Computed values

At the MACE-MPA-0 (machine-learned potential) level, ordered Mg0.5Zn0.5O (P4/mmm) shows a ΔH_mix relative to MgO (Fm-3m) and ZnO (Fm-3m) of -9.109 meV per atom.
According to SCAN, ordered BaZr0.5Ti0.5O3 (Fm-3m) has a calculated largest gap near EF of 2.756 eV and a calculated gap between the highest occupied and lowest unoccupied levels of 2.756 eV. Experiment gives BaZr0.5Ti0.5O3 (alloy, Pm-3m) a band gap of 3.3 eV (diffuse reflectance).
According to DFT-LDA, the (110) surface of GeSe2 (I-42d) (15.0 Å film) (remark: doubtful: it includes the strain energy of another functional's geometry) has a surface energy of 0.59 J m-2.
At the r2SCAN meta-GGA level, PtSeTe(11-20) surface (P3m1) (7.8 Å thin film) shows an electron work function of 5.06 eV.
At the HSE06@PBE level, ordered In0.5Ga0.5S(100) surface (Pmn2_1) (3.8 Å thin film) shows an E_vac − E_VBM of 6.12 eV.
At the r2SCAN meta-GGA level, the (10-10) surface of Ta2NbN3 (P-62c) (9.0 Å film) (remark: doubtful: it includes the strain energy of another functional's geometry) shows a surface energy of 3.40 J m-2.
At the rev-vdW-DF2 level, the (001) surface of rock-salt TiN (Fm-3m) (14.9 Å film) shows an average DOS within approximately ±0.2 eV of the Fermi level of 0.478 states/eV per atom.
At the vdW-DF level, a neutral Ti vacancy (V_{Ti}) in ε-Ti2N (24-site supercell, μ_Ti at the Ti-rich limit) (remark: doubtful: it includes the strain energy of another functional's geometry) shows a ΔEf of 3.13 eV.